First-principles data

Calculations on CrTi5Sb2 in P-4m2 with r²SCAN yield a volume of 17 Å3/atom.
With r2SCAN+D4, we obtain for NH2BrO4 in P1 a volume of 13 Å3/atom.
Calculations on Hf2Rb2O5 in C2/m with HSE06 yield a formation enthalpy of -2.9 eV atom⁻¹.
Calculations on CuWTa7Hf in P4/nmm with r²SCAN yield a shear modulus of elasticity of 60 GPa and a modulus of elasticity of 163 GPa.
Calculations on Mg4Yb3Er2 in I4mm with PBE yield a formation enthalpy of -0.1 eV atom⁻¹.
Calculations on RhMnLaGe2 in I-4m2 with r²SCAN yield a volume of 19 Å3/atom.
With r2SCAN+U, we obtain for RuNi3Li2O8 in C2/m a volume of 10 Å3/atom.
With r2SCAN+rVV10, we obtain for Ga2PtBr8 in C2/m a mass density of 4.72 g/cm^3, a decomposition energy ΔEd (compound minus competing phases) of 14 meV/atom and a cohesion energy of 2.91 eV atom⁻¹.
Calculations on BeCuS2 in P-4m2 with r2SCAN+rVV10 yield a mass density of 3.63 g/cm^3, a decomposition energy ΔEd (compound minus competing phases) of 24 meV/atom, a cohesion energy of 4.28 eV atom⁻¹ and a total DOS at the Fermi energy of 0.38 per eV per atom.
With r2SCAN+U+rVV10, we obtain for VF2 in Pbcn a volume of 12 Å3/atom. In experiments on VF2 (P42/mnm), the volume is 12.44 Å³/atom (diffraction).
Calculations on Mg2PCl in R-3m with HSE06 yield a calculated energy gap of 2.0 eV.
With r²SCAN, we obtain for GaCo2Mn5C in I4mm a mass density of 7.07 g/cm^3, a cohesion energy of 4.16 eV atom⁻¹ and a total DOS at the Fermi energy of 0.337 per eV per atom.